formula  symmetry  system  theory  result  lab value
WMoCSi  P3m1, trigonal  -  PET-MAD-S 1.6 (machine-learned potential)  elastic stiffness constant C44 184.4 GPa; Poisson's ratio (Hill) 0.274; polycrystalline longitudinal sound velocity 6.463 km s⁻¹; v_t (polycrystal) 3.605 km s⁻¹; elastic-constant Debye temperature T_D 515.0 K  -
ScCu2Al  Fm-3m  -  LDA  elastic stiffness constant C44 79.81 GPa; Poisson's ratio (Hill) 0.307; polycrystalline longitudinal sound velocity 5.919 km s⁻¹; v_t (polycrystal) 3.122 km s⁻¹; elastic-constant Debye temperature T_D 432.9 K  -
ZrTaSi2  P4/mmm, tetragonal  -  MACE-MPA-0 (machine-learned potential)  elastic stiffness constant C44 38.55 GPa; Poisson's ratio (Hill) 0.258; polycrystalline longitudinal sound velocity 5.500 km s⁻¹; v_t (polycrystal) 3.143 km s⁻¹; elastic-constant Debye temperature T_D 397.2 K  -
MgAgSb  F-43m  at 1.5 GPa  PBEsol  elastic stiffness constant C44 36.58 GPa; Poisson's ratio (Hill) 0.356; polycrystalline longitudinal sound velocity 4.083 km s⁻¹; v_t (polycrystal) 1.928 km s⁻¹; elastic-constant Debye temperature T_D 230.2 K  MgAgSb (I-4c2) at ambient pressure: longitudinal speed of sound 3.36 km/s, transverse speed of sound 1.715 km/s
In2PAs  P-4m2, tetragonal  -  PET-OMAD-S (machine-learned potential)  elastic stiffness constant C44 37.69 GPa; Poisson's ratio (Hill) 0.295; Vickers hardness (empirical model) 4.239 GPa; polycrystalline longitudinal sound velocity 4.306 km s⁻¹; v_t (polycrystal) 2.323 km s⁻¹; elastic-constant Debye temperature T_D 258.1 K  -
Heusler ZrCu2Al  -  -  PBEsol  elastic stiffness constant C44 68.41 GPa; Poisson's ratio (Hill) 0.337; polycrystalline longitudinal sound velocity 5.506 km s⁻¹; v_t (polycrystal) 2.733 km s⁻¹; elastic-constant Debye temperature T_D 372.7 K  -
D022 titanium trialuminide  -  -  PET-OMAD-S (machine-learned potential)  elastic stiffness constant C44 89.55 GPa; Poisson's ratio (Hill) 0.177; polycrystalline longitudinal sound velocity 7.835 km s⁻¹; v_t (polycrystal) 4.909 km s⁻¹; elastic-constant Debye temperature T_D 644.2 K  C44 92 GPa (tetragonal, single crystal), Poisson's ratio 0.196 (ultrasonic pulse echo), Debye temperature 681 K (single crystal, 295 K, from elastic constants, ultrasonic velocities)
corundum-type indium sulfide  -  -  PET-OMAD-S (machine-learned potential)  elastic stiffness constant C44 19.92 GPa; Poisson's ratio (Hill) 0.357; polycrystalline longitudinal sound velocity 4.717 km s⁻¹; v_t (polycrystal) 2.222 km s⁻¹; elastic-constant Debye temperature T_D 265.8 K  -
RhCuAl2  P4/mmm  -  PET-OMAD-S (machine-learned potential)  elastic stiffness constant C44 103.9 GPa; Poisson's ratio (Hill) 0.317; polycrystalline longitudinal sound velocity 5.823 km s⁻¹; v_t (polycrystal) 3.015 km s⁻¹; elastic-constant Debye temperature T_D 427.5 K  -
Ga2PN  P3m1, trigonal  -  PET-OMAD-S (machine-learned potential)  elastic stiffness constant C44 48.15 GPa; Poisson's ratio (Hill) 0.281; Vickers hardness (empirical model) 8.422 GPa; polycrystalline longitudinal sound velocity 6.082 km s⁻¹; v_t (polycrystal) 3.359 km s⁻¹; elastic-constant Debye temperature T_D 447.0 K  -
TaWMoP3  P-6, hexagonal  -  PET-OMAD-S (machine-learned potential)  elastic stiffness constant C44 184.2 GPa; Poisson's ratio (Hill) 0.277; polycrystalline longitudinal sound velocity 5.935 km s⁻¹; v_t (polycrystal) 3.298 km s⁻¹; elastic-constant Debye temperature T_D 447.8 K  -
VNbCN  P3m1  -  PET-MAD-S 1.6 (machine-learned potential)  elastic stiffness constant C44 139.7 GPa; Poisson's ratio (Hill) 0.235; polycrystalline longitudinal sound velocity 8.329 km s⁻¹; v_t (polycrystal) 4.903 km s⁻¹; elastic-constant Debye temperature T_D 754.5 K  -
Al4P3As  P-4m2, tetragonal  -  PET-OMAD-S (machine-learned potential)  elastic stiffness constant C44 53.28 GPa; Poisson's ratio (Hill) 0.279; Vickers hardness (empirical model) 6.165 GPa; polycrystalline longitudinal sound velocity 7.000 km s⁻¹; v_t (polycrystal) 3.874 km s⁻¹; elastic-constant Debye temperature T_D 465.4 K  -
CdSnF6  R-3  -  PET-OMAD-S (machine-learned potential)  elastic stiffness constant C44 26.75 GPa; Poisson's ratio (Hill) 0.126; polycrystalline longitudinal sound velocity 2.737 km s⁻¹; v_t (polycrystal) 1.790 km s⁻¹; elastic-constant Debye temperature T_D 233.7 K  -
HfTiC2  I41/amd  -  PET-OMAD-S (machine-learned potential)  elastic stiffness constant C44 130.9 GPa; Poisson's ratio (Hill) 0.242; polycrystalline longitudinal sound velocity 7.052 km s⁻¹; v_t (polycrystal) 4.115 km s⁻¹; elastic-constant Debye temperature T_D 608.3 K  -
ScCd  Pm-3m, cubic  on the lattice of AgCd  PBEsol  elastic stiffness constant C44 95.93 GPa; Poisson's ratio (Hill) 0.349  -
anatase TiO2  I41/amd  at 7.5 GPa  PET-OMAD-S (machine-learned potential)  elastic stiffness constant C44 35.74 GPa; Poisson's ratio (Hill) 0.371; polycrystalline longitudinal sound velocity 8.151 km s⁻¹; v_t (polycrystal) 3.693 km s⁻¹; elastic-constant Debye temperature T_D 560.1 K  TiO2 (phase not stated) at ambient pressure: Poisson's ratio 0.28 (polycrystal, 298 K), longitudinal speed of sound 9.26 km/s (298 K), Debye temperature 778 K (calorimetric); TiO2 (rutile, P42/mnm) at ambient pressure: transverse speed of sound 5400 m/s (average value)
In2BPAs2  I-4m2, tetragonal  -  SevenNet-0 (machine-learned potential)  elastic stiffness constant C44 4.83 GPa; Poisson's ratio (Hill) 0.411; Vickers hardness (empirical model) 1.677 GPa; polycrystalline longitudinal sound velocity 3.727 km s⁻¹; v_t (polycrystal) 1.450 km s⁻¹; elastic-constant Debye temperature T_D 174.5 K  -
Al3P2As  P3m1, trigonal  -  PET-OMAD-S (machine-learned potential)  elastic stiffness constant C44 35.55 GPa; Poisson's ratio (Hill) 0.279; Vickers hardness (empirical model) 6.094 GPa; polycrystalline longitudinal sound velocity 6.810 km s⁻¹; v_t (polycrystal) 3.771 km s⁻¹; elastic-constant Debye temperature T_D 451.6 K  -
Rb3VO8  I-42m, tetragonal  -  PET-OMAD-S (machine-learned potential)  elastic stiffness constant C44 11.50 GPa; Poisson's ratio (Hill) 0.306; polycrystalline longitudinal sound velocity 3.738 km s⁻¹; v_t (polycrystal) 1.975 km s⁻¹; elastic-constant Debye temperature T_D 262.4 K  -
HfMoCO  P3m1, trigonal  -  PET-OMAD-S (machine-learned potential)  elastic stiffness constant C44 60.60 GPa; Poisson's ratio (Hill) 0.321; polycrystalline longitudinal sound velocity 5.759 km s⁻¹; v_t (polycrystal) 2.955 km s⁻¹; elastic-constant Debye temperature T_D 441.2 K  -
B1 yttrium monoselenide  -  -  PBEsol  elastic stiffness constant C44 14.12 GPa; Drude plasma energy ħω_p averaged over directions 6.507 eV; ρ_0λ averaged over transport directions 10.54 10⁻¹⁶ Ω m²; Poisson's ratio (Hill) 0.326; polycrystalline longitudinal sound velocity 4.699 km s⁻¹; v_t (polycrystal) 2.389 km s⁻¹  -
TiTaC2  P4/mmm  -  PET-OMAD-S (machine-learned potential)  elastic stiffness constant C44 130.6 GPa; Poisson's ratio (Hill) 0.239; polycrystalline longitudinal sound velocity 7.043 km s⁻¹; v_t (polycrystal) 4.125 km s⁻¹; elastic-constant Debye temperature T_D 623.0 K  -
xenotime-type lutetium phosphate  -  -  PBEsol  elastic stiffness constant C44 81.58 GPa; Poisson's ratio (Hill) 0.301; polycrystalline longitudinal sound velocity 6.234 km s⁻¹; v_t (polycrystal) 3.325 km s⁻¹; elastic-constant Debye temperature T_D 490.7 K  C44 84.6 GPa (Brillouin scattering), Poisson's ratio 0.31 (Hill average of elastic constants measured by Brillouin scattering), longitudinal speed of sound 6.4 km/s (as a Hill average, from the elastic constants), transverse speed of sound 3.351 km/s (single crystal, Hill average of earlier measured single-crystal elastic constants), Debye temperature 495.1 K (single crystal, from elastic constants)
MoVC  P3m1, trigonal  on the lattice of TaVC  PET-OMat-S (machine-learned potential)  elastic stiffness constant C44 63.19 GPa; Poisson's ratio (Hill) 0.265; polycrystalline longitudinal sound velocity 6.516 km s⁻¹; v_t (polycrystal) 3.686 km s⁻¹; elastic-constant Debye temperature T_D 526.3 K  -
GaBPSb  P3m1  -  MACE-MPA-0 (machine-learned potential)  elastic stiffness constant C44 33.12 GPa; Poisson's ratio (Hill) 0.267; Vickers hardness (empirical model) 6.308 GPa; polycrystalline longitudinal sound velocity 5.201 km s⁻¹; v_t (polycrystal) 2.932 km s⁻¹; elastic-constant Debye temperature T_D 358.2 K  -
ScInYN3  P3m1  -  SevenNet-0 (machine-learned potential)  elastic stiffness constant C44 64.75 GPa; Poisson's ratio (Hill) 0.300; polycrystalline longitudinal sound velocity 6.290 km s⁻¹; v_t (polycrystal) 3.360 km s⁻¹; elastic-constant Debye temperature T_D 474.7 K  -
wakefieldite (yttrium orthovanadate)  -  -  PET-OMAD-S (machine-learned potential)  elastic stiffness constant C44 43.12 GPa; Poisson's ratio (Hill) 0.335; polycrystalline longitudinal sound velocity 6.812 km s⁻¹; v_t (polycrystal) 3.394 km s⁻¹; elastic-constant Debye temperature T_D 480.5 K  C44 48.3 GPa; YVO4 (I41/amd): Poisson's ratio 0.33 (single crystal, Nd-doped)
HfWVC3  P3m1, trigonal  -  PET-OMAD-S (machine-learned potential)  elastic stiffness constant C44 209.8 GPa; Poisson's ratio (Hill) 0.245; polycrystalline longitudinal sound velocity 6.616 km s⁻¹; v_t (polycrystal) 3.843 km s⁻¹; elastic-constant Debye temperature T_D 582.6 K  -
IrHg2  P4/mmm  -  PET-OMAD-S (machine-learned potential)  elastic stiffness constant C44 68.82 GPa; Poisson's ratio (Hill) 0.325; polycrystalline longitudinal sound velocity 3.514 km s⁻¹; v_t (polycrystal) 1.788 km s⁻¹; elastic-constant Debye temperature T_D 216.7 K  -
Li2PdSb  F-43m  -  PBEsol  elastic stiffness constant C44 59.94 GPa; Poisson's ratio (Hill) 0.317  -
sodium yttrium sulfide  R-3m, rhombohedral  -  PBEsol  elastic stiffness constant C44 26.73 GPa; Poisson's ratio (Hill) 0.232; polycrystalline longitudinal sound velocity 5.250 km s⁻¹; v_t (polycrystal) 3.102 km s⁻¹; elastic-constant Debye temperature T_D 364.7 K  -